HfMoN₂ (P6̄m2, #187) | PET-MAD-S 1.6 (machine-learned potential) | volume: 10.6 Å³/atom
Ti₂P₄Te (P6̄m2, #187) | GGA-PBE | volume: 24.7 Å³/atom
Cd₂InSbO₂ (I4/mmm, #139), under 7.5 GPa | CHGNet 0.3.0 (machine-learned potential) | volume: 18.0 Å³/atom
PbAl₂ZrO₆ (R32, #155) | SevenNet-0+D3(BJ) (machine-learned potential) | volume: 10.5 Å³/atom
sulvanite-type Cu₃TaS₄ (P4̄3m, #215) | PET-OMAD-S+D3(BJ) (machine-learned potential) | volume: 18.9 Å³/atom
MoSeS (P3̄m1, #164), (0001) in-plane biaxial strain of -1.6% | rev-vdW-DF2 | volume: 18.7 Å³/atom
TiCuSn (P63mc) | MACE-MPA-0 (machine-learned potential) | volume: 17.1 Å³/atom
PtPd₇Si₄ (Pmm2, #25) | SevenNet-0 (machine-learned potential) | volume: 14.6 Å³/atom
alpha-BeCl2 (Ibam), +2% biaxial strain in the (100) plane | rVV10 | volume: 22.1 Å³/atom [experimental value: unstrained BeCl2 (Ibam): volume = 22.58 Å³/atom (diffraction)]
GeSiO4 (C2221) | GGA-PBE | volume: 15.2 Å³/atom
ordered Mg₀.₂₅Cd₀.₁₂₅Zn₀.₆₂₅Se (R3m, #160), (0001) in-plane biaxial strain of -1% | GGA-PBEsol | volume: 24.2 Å³/atom
In₂AlPSb₂ (Imm2, #44) | MACE-MPA-0 (machine-learned potential) | volume: 30.1 Å³/atom
HfTiN2 (P4/mmm) | GGA-PBEsol | volume: 10.4 Å³/atom
TiVMoSi6 (P2) | GGA-PBEsol | volume: 13.2 Å³/atom
Fe₂IrPd (P4/mmm, #123), (001) in-plane biaxial strain of +1.6% | PET-OMat-S (machine-learned potential) | volume: 13.7 Å³/atom
GeNbCSn (Pmm2) | GGA-PBEsol | volume: 19.3 Å³/atom